Calculated properties

ordered Ge0.5Si0.5C in P-4m2, uniaxial strain ∥ [001]: +1%, transverse dimensions constant; PBEsol; theoretical smallest valence-to-conduction band gap at the same k-point: 1.772 eV
sodium (Na) in Im-3m, at 6 gigapascals; PBE; density of states N(E) averaged over approximately E_F ± 0.2 eV: 0.371 states/eV per atom; ⟨v_F⟩: 11.60 10⁵ m/s
indium (In) in I4/mmm; PW91; (ρλ)_ab: 7.532 10⁻¹⁶ Ω m²; ρλ figure of merit for c-axis transport: 7.931 10⁻¹⁶ Ω m²
VWC in I-4m2; PBEsol; elastic constant C33: 283.7 GPa; elastic constant C44: 128.7 GPa; directionally averaged bare plasma frequency: 3.866 eV; intraband plasma energy for polarisation parallel to the basal plane: 4.466 eV; Drude plasma frequency for light polarized along c: 2.227 eV; orientation-averaged ρλ product: 11.12 10⁻¹⁶ Ω m²
wurtzite AlN in P63mc, -1.5% biaxial strain in the (0001) plane; PBEsol; hole effective mass (harmonic mean over directions): 0.771 m_e; energy relative to the unstrained structure: 7.047 meV atom⁻¹; average in-plane stress (tensile positive): -7.239 GPa
AlB2-type scandium diboride, [11-20]–[1-100] shear strain: +0.75%; PBEsol; total EPC strength λ: 0.303; electron mean free path λ (300 K): 13.81 nm
cubic zinc telluride, (111) biaxial strain, ε = +0.5%; PBEsol; G_VRH: 24.10 GPa; Hill-averaged Young's modulus: 62.29 GPa; energy relative to the unstrained structure: 0.098 meV atom⁻¹; Poisson's ratio (Hill): 0.292; longitudinal acoustic velocity (polycrystalline average): 3.795 km s⁻¹ [expt.: unstrained ZnTe (F-43m): shear modulus 23.5 GPa, Young's modulus 61.3 GPa (bulk sample, nanoindentation), Poisson's ratio 0.3 (isotropic average of measured elastic constants), longitudinal speed of sound 3.8 km/s (298 K)]
HfSnO4 in I4_1md; PBEsol; ρ_calc: 8.115 g/cm³; average distance from each atom to its closest neighbor: 2.068 Å; a-axis lattice constant: 6.780 Å; cell parameter along the c axis: 6.432 Å; average distance from Sn to its 6 nearest neighbors: 2.079 Å; average distance from Hf to its 6 nearest neighbors: 2.076 Å
cubic perovskite potassium magnesium hydride, uniaxial strain ∥ [111]: -2.25%, transverse dimensions constant; PBE; hole effective mass (harmonic mean over directions): 0.703 m_e
ordered Sc0.5In0.5N in P4/mmm, [001]–[110] shear strain: +5.4%; LDA; energy relative to the unstrained structure: 14.19 meV atom⁻¹; shearing stress (τ): 7.211 GPa
CaCdC2O6 in R-3; vdW-DF-C09; atomic volume: 12 A^3/atom
tetragonal lead titanate in P4mm, (001) biaxial strain, ε = -0.8%; PBEsol (remark: without LO-TO splitting); maximum zone-center phonon frequency (no LO-TO splitting): 706 cm⁻¹ [expt.: unstrained PbTiO3 (tetragonal perovskite, P4mm): highest zone-centre phonon 626.8 cm⁻¹ (ceramic, 300 K, unpolarised Raman)]
CaGaSiH in P3m1, +1.5% biaxial strain in the (0001) plane; r2SCAN; theoretical smallest valence-to-conduction band gap at the same k-point: 1.399 eV
RuCoSi2 in P4/mmm; SCAN; formation enthalpy: -0.5 eV atom⁻¹
BeZnS2 in P-4m2; GW (G0W0 from PBE); theoretical E_gap: 4.3 eV
ordered Mg0.5Cd0.5Ag in Fm-3m; PET-OMAD-S (machine-learned potential); bulk modulus B_0: 80 GPa
wurtzite Si0.5Ge0.5, under biaxial strain of +3.6% in the (0001) plane, other dimensions fixed; Tersoff (force field); energy relative to the unstrained structure: 34.65 meV atom⁻¹; average in-plane stress (tensile positive): 6.699 GPa
potassium lanthanum sulfide (KLaS2) in R-3m, at 1.5 gigapascals; HSE06@PBE; theoretical E_gap: 3.5 eV [expt.: KLaS2 (R-3m): band gap 3.82 eV (doped, band edge in photoluminescence excitation)]
ordered Ge0.25Si0.75 in P3m1, under biaxial strain of +1.6% in the (0001) plane, other dimensions fixed; GW (G0W0 from PBE); theoretical smallest valence-to-conduction band gap at the same k-point: 1.027 eV
Li5Cd2 in R-3m; r2SCAN; formation enthalpy: -0.2 eV atom⁻¹
antifluorite magnesium stannide, (001) biaxial strain, ε = +3%; optB88-vdW; density of states N(E) averaged over approximately E_F ± 0.2 eV: 0.098 states/eV per atom; energy relative to the unstrained structure: 11.41 meV atom⁻¹; average in-plane stress (tensile positive): 2.123 GPa
cubic aluminum arsenide, under uniaxial strain of +1.6% in the [001] direction; GFN1-xTB (tight binding); lowest Γ-point phonon frequency excluding acoustic modes (imaginary reported as negative): 334.4 cm⁻¹
A15 V3Sn; r2SCAN; formation enthalpy: -0.1 eV atom⁻¹ [expt.: formation enthalpy -66.9 kJ/mol (cubic, 298 K)]
Ru2AlSi in P4/mmm, 1 + 1 superlattice; PBEsol; basal-plane ρ_e-ph at 300 K: 6.421 micro-ohm cm; phonon-induced electrical resistivity in the c direction at 300 K: 7.392 micro-ohm cm; total EPC strength λ: 0.313; electron mean free path λ (300 K): 15.98 nm